First-principles data

crystal; space group; case; method; volume [A^3/atom]; lab value
tetragonal YAgCs2Br6; I4/m; -; r2SCAN+rVV10; 34.6; -
orthorhombic GaEr; Cmcm; -; r²SCAN; 22.9; -
orthorhombic Mg2CuP2N5; Cmc21; -; r²SCAN; 10.8; -
orthorhombic AuO2; Pnma; -; r2SCAN+rVV10; 12.1; -
tetragonal La4TlKO4Te3; I4mm; -; GGA-PBEsol; 24.2; -
hexagonal TaCaN2; P63/mmc; -; r²SCAN; 12.0; -
trigonal Bi2Te2S; P-3c1; -; rev-vdW-DF2; 33.2; Bi2Te2S (R-3m): volume = 32.48 Å³/atom (diffraction)
monoclinic WLaCaNaO6; P21; -; r²SCAN; 13.4; -
monoclinic GaBiO4; P2/c; spin-paired calculation; r²SCAN; 11.5; -
orthorhombic CoTc3; Pmmn; -; r²SCAN; 13.4; -
monoclinic ReScCu4Cs2Te4Se4; C2; -; r²SCAN; 33.2; -
rhombohedral In3Te2; R-3m; -; r2SCAN+rVV10; 30.7; -